crystal; symmetry; functional; cell volume per atom [A^3/atom]; experimental value
NaTlS; P4/nmm; r2SCAN+rVV10; 24.8; -
Cs3PdBi; Cmcm; r2SCAN+rVV10; 45.3; -
Y2SnSe5; C2/m; r2SCAN+rVV10; 24.2; -
Ti2AlB2; P-6m2; DFT-PBE; 12.1; -
MgPdAl2; Fm-3m; DFT-r2SCAN; 15.6; -
PbMgF6; Fm-3m; DFT-r2SCAN; 16.5; PbMgF6 (R-3): volume = 13.88 Å³/atom (diffraction)
monoclinic Na3YCl6; P21/c; r2SCAN+rVV10; 24.3; volume = 25.23 Å³/atom (293 K, diffraction)
Mn3VO3F3; R3; r2SCAN+rVV10; 11.7; -